Formula; Space group; System; Functional; Remark; Result; experiment
Mn4ZrHf; F-43m; uudd state; v2-sregTM; -; magnetization M 0.00 μB/atom; -
Sc2Au; I4/mmm; -; LDA; -; "reflectance at 589 nm 53.39 %; index of refraction n for 589 nm light 1.941; imaginary part of the refractive index at 589 nm 2.830; index of refraction n for 193 nm light 1.230; imaginary part of the refractive index at 193 nm 2.474"; -
Ga4Cu4Pd4Ti2ZrHf; I-42m; -; PET-OMat-S (machine-learned potential); without LO-TO splitting; maximum zone-center phonon frequency (no LO-TO splitting) 245 1/cm; -
LuLiH4; I4_1/a; -; r2SCAN; -; "absorption edge at α = 10 μm⁻¹ 3.526 eV; reflectance at 589 nm 13.93 %; index of refraction n for 589 nm light 2.191; imaginary part of the refractive index at 589 nm 0.000; index of refraction n for 193 nm light 2.053; imaginary part of the refractive index at 193 nm 0.987"; -
CrRaS2; P4/nmm; -; LDA; -; "orbital contribution to the magnetic moment of the most magnetic element -0.018 Bohr magnetons; Poisson's ratio from the Hill-averaged bulk and shear moduli 0.275; aggregate compressional wave velocity VP 4.111 km s⁻¹; polycrystalline transverse sound velocity 2.290 km s⁻¹; Debye temperature derived from elastic moduli 266.4 K"; -
Zn6S2Te3Se; P1; -; HSE06; -; V/N 24.7 Å³ per atom; -
Sn2PbTe3; P-3m1; -; HSE06; -; V/N 32.9 Å³ per atom; -
GaIn2Se2S; P3m1; P = 1.5 GPa; LDA; -; theoretical minimum vertical band gap 0.432 eV; -
AgBaSi6; P4/mmm; using the BaAgGa6 cell parameters; PBEsol; -; "average nearest-neighbor distance 2.632 angstrom; average distance from the Si site to its 5 nearest neighbors 2.581 angstrom"; -
AgInSe2; P42/m; -1% uniaxial strain along [100]; r2SCAN; -; V/N 33.4 Å³ per atom; unstrained AgInSe2 (I-42d): volume 27.27 Å³/atom (diffraction)
Pt4S; P-42_1c; -; MS-PBEl; -; theoretical Eg 0.00 eV; -
ZnMgSrF6; P312; -; vdW-DF; -; theoretical minimum vertical band gap 5.926 eV; -
Pb2Mg2SbPAs2; P1; -; r2SCAN; -; formation energy from the elements -0.21 eV per atom; -
In2CN2O2; P63/mmc; -; SCAN; -; formation energy from the elements -0.86 eV per atom; -
AgCuBa2Sb2; P-6m2; [11-20] axis strained uniaxially by -2%; B3PW91; -; theoretical Eg 0.67 eV; -
Al2Ru; Fm-3m; using the PtAl2 cell parameters; r2SCAN; -; "DOS near EF (about ±0.2 eV) 0.412 states/eV per atom; ⟨vF⟩ 7.715 10⁵ m/s; isotropic shear modulus μ (Hill approximation) 42.85 GPa; Young's modulus E in the Hill approximation 114.3 GPa; elastic tensor component C11 171.1 GPa; elastic tensor component C12 86.42 GPa"; -
Sn3Ge4Si3; Imm2; +1.5% equibiaxial strain in (001), other strain components zero; SevenNet-0 (machine-learned potential); -; "strain energy per atom 3.780 meV/atom; avg. in-plane stress (+ = tension) 1.484 GPa"; -
AuCo7; Fm-3m; -; PBEsol+SOC; -; magnetization M 1.47 μB/atom; -
Sn3Pd4La2Si; P-4m2; -; MS-PBEl; -; V/N 21.5 Å³ per atom; -
TaZrSr2O6; Fm-3m; [110] axis strained uniaxially by -1%; PBEsol; -; "DOS near EF (about ±0.2 eV) 0.190 states/eV per atom; strain energy per atom 0.749 meV/atom; σ_uniaxial (tensile > 0) -1.757 GPa"; -
ZnPtY2; P4/mmm; -; r2SCAN; -; V/N 21.9 Å³ per atom; -
PtSnS2Se2; Pm; -; HSE12s; -; theoretical minimum vertical band gap 1.110 eV; -
zircon-type ScVO4; I41/amd; -; MACE-MPA-0 (machine-learned potential); -; V/N 12.3 Å³ per atom; volume 11.79 Å³/atom (296 K, diffraction)
Co2Pt3Ni2; I4mm; +2.4% uniaxial strain along [110], other dimensions held; r2SCAN; doubtful: the cells may be in different spin or electronic states, so their differences needn't come from the stated change; "DOS near EF (about ±0.2 eV) 0.984 states/eV per atom; degree of spin polarisation around EF -66.04 %; largest local spin magnetic moment μ_spin 2.219 Bohr magnetons; strain energy per atom 9.323 meV/atom; σ_uniaxial (tensile > 0) 7.147 GPa"; -